First-principles data

Ga2 Sm1 (space group P6/mmm, hexagonal)
functional: GGA-PBEsol
density ρ: 7.63 g cm⁻³
E$_{hull}$ (compound itself excluded from the hull): -50 meV/atom
electronic DOS g(E$_{F}$): 0.41 per eV per atom

Rh1 Sb1 Th1 (space group F-43m, cubic)
functional: r²SCAN
density ρ: 10.07 g cm⁻³
E$_{hull}$ (compound itself excluded from the hull): -118 meV/atom
cohesive energy E$_{c}$: 5.82 eV atom⁻¹

Al2 S6 Zn3 (space group R3, rhombohedral), (11-23) surface plane
functional: r²SCAN
specific surface energy: 0.6 J/m²

Hg2 N1 Ti4 (space group Fd-3m, cubic), (210) surface plane
functional: GGA-PBEsol
specific surface energy: 1.6 J/m²

Au3 Mg2 Sc1 (space group P-3m1, trigonal)
functional: r²SCAN
cell volume per atom: 18 Å^3/atom

Ca2Pt3O8 (space group R-3m), gap: HSE06, wavelength: 589, thickness: 500
functional: HSE06 (with r2SCAN's spin-orbit coupling added)
calculated band gap including spin-orbit coupling: 2.97 eV
calculated direct–fundamental bandgap difference ΔE$_{g}$ with spin-orbit coupling (SOC): 0.16 eV

Au1 Na1 Te1 (space group F-43m, cubic), without spin polarization
functional: r2SCAN+rVV10
cell volume per atom: 25 Å^3/atom
measured: Au1 Na1 Te1 (P63/mmc): volume = 25.54 Å³/atom (diffraction)

Be2 Ge1 N4 Si1 (space group I-4, tetragonal)
functional: r²SCAN
bulk modulus: 223 GPa

O6 Rb2 Te1 Ti1 (space group Fm-3m, cubic)
functional: HSE06
calculated minimum direct energy gap: 2.72 eV

O4 Sn1 V1 (space group Cmmm, orthorhombic)
functional: r2SCAN+U
magnetic moment per atom: 0.2 Bohr magnetons per atom

Ga1 O2 Sn1 (space group R-3m, rhombohedral), (01-12) surface plane
functional: r²SCAN
remark: on (01−12), N next to Ga, H to O
r²SCAN barrier height ΔE‡ for dissociating adsorbed NH$_{3}$: 0.68 eV
NH$_{3}$ dissociation TS energy (r2SCAN): -0.151 eV

Au1 Hf1 Rh2 (space group P4/mmm, tetragonal)
functional: r²SCAN
remark: the magnetic order is undecided
largest site-resolved magnetic moment: 0.23 μ_B
saturation magnetization: 0.08 T
absolute spin polarisation at the Fermi level: 32 %
energy advantage of parallel spin alignment over the best alternative arrangement: 2 meV per magnetic atom

In1 Na1 Sn2 (space group P2$_{1}$2$_{1}$2$_{1}$, orthorhombic)
functional: r2SCAN+rVV10
density ρ: 5.27 g cm⁻³
E$_{hull}$ (compound itself excluded from the hull): 7 meV/atom
cohesive energy E$_{c}$: 2.87 eV atom⁻¹

Al12 Th1 (space group I4/mmm, tetragonal)
functional: r²SCAN
density ρ: 4.08 g cm⁻³
E$_{hull}$ (compound itself excluded from the hull): 20 meV/atom
cohesive energy E$_{c}$: 3.88 eV atom⁻¹
electronic DOS g(E$_{F}$): 0.42 per eV per atom

Ir2 Ni3 (space group R-3m, rhombohedral), without spin polarization
functional: r²SCAN
density ρ: 15.23 g cm⁻³
cohesive energy E$_{c}$: 5.57 eV atom⁻¹
electronic DOS g(E$_{F}$): 1.313 per eV per atom

MnAs2O6 (space group P-31m)
functional: HSE06
magnetic moment per atom: 0.0 Bohr magnetons per atom

Ca3 Ga1 O1 (space group Pm-3m, cubic), (110) surface plane
functional: r²SCAN
specific surface energy: 1.1 J/m²

Cu2 S1 Si1 Te3 Zn1 (space group Cm, monoclinic), (010) surface plane
functional: r²SCAN
adsorption energy of intact H$_{2}$ (r²SCAN): -0.08 eV

C5 Y4 (space group P2/m, monoclinic)
functional: r²SCAN
bulk modulus: 107 GPa

Sc6Mg2C (space group Fm-3m), (110) surface
functional: GGA-PBEsol
specific surface energy: 1.5 J/m²

Ac1 Te1 (space group Fm-3m, cubic)
functional: r2SCANh
density ρ: 7.85 g cm⁻³
E$_{hull}$ (compound itself excluded from the hull): -84 meV/atom

LiAlMo2O8 (space group P-1)
functional: r2SCAN+rVV10
energy separation to the next conduction band at the CBM: 0.27 eV
smallest energy separation to the next band among states near the valence band maximum: 0.00 eV
m$_{h}$* along the lightest direction: 5.59 m₀
hole effective mass in the heaviest direction: 16.57 m₀
absolute VBM offset between spin channels: 0.00 eV
VB1–VB2 splitting at the VBM: 0.12 eV

Er2 I2 Sn1 (space group R-3m, rhombohedral), (0001) surface plane
functional: HSE06, as a correction to r2SCAN+rVV10
remark: 4f levels left out
HSE06-calculated ionization energy (IE): 4.12 eV
EA (HSE06, most stable surface): 3.91 eV

As4 In2 Mg1 Sn1 (space group I-42m, tetragonal), iron atom occupying a tin lattice site (Fe$_\text{Sn}$)
functional: the study of a defect (r2SCAN+rVV10, against HSE06's band edges)
energy of formation of the defect with the Fermi energy at the gap centre, in the growth limit that favours it: 1.65 eV

Ag3 Cu1 In1 (space group Pnma, orthorhombic)
functional: r²SCAN
E$_{f}$: 0.0 eV atom⁻¹

scandium(II) oxide (space group Pmmn, orthorhombic), cobalt interstitial (Co$_\text{i}$)
functional: r²SCAN
binding energy (BE) of one additional Co atom: -1.82 eV
volume change on inserting one Co atom: 11.6 Å3
Δμ$_{tot}$ of the cell upon incorporation of a single Co atom: 0.97 μ_B

Cs1 Cu1 Pd1 S5 (space group P2$_{1}$/m, monoclinic)
functional: r2SCAN+rVV10
calculated electronic band gap: 1.3 eV

C4 Fe1 Y2 (space group Ibam, orthorhombic)
functional: r²SCAN
E$_{f}$: -0.3 eV atom⁻¹

Al1 Re2 Ti3 (space group P4/mmm, tetragonal)
functional: r²SCAN
density ρ: 9.76 g cm⁻³
E$_{hull}$ (compound itself excluded from the hull): 6 meV/atom
cohesive energy E$_{c}$: 5.97 eV atom⁻¹
electronic DOS g(E$_{F}$): 0.63 per eV per atom

HgAu2GeTe3S (space group Cm)
functional: r2SCAN+rVV10
density ρ: 7.93 g cm⁻³
E$_{hull}$ (compound itself excluded from the hull): 112 meV/atom
cohesive energy E$_{c}$: 2.92 eV atom⁻¹

Ba2SnTe3 (space group P-3m1)
functional: G0W0 with spin-orbit coupling
calculated electronic band gap: 2.1 eV

Na3GeSe3 (space group P21/c)
functional: r2SCAN+rVV10
density ρ: 3.60 g cm⁻³
E$_{hull}$ (compound itself excluded from the hull): -1 meV/atom
cohesive energy E$_{c}$: 3.25 eV atom⁻¹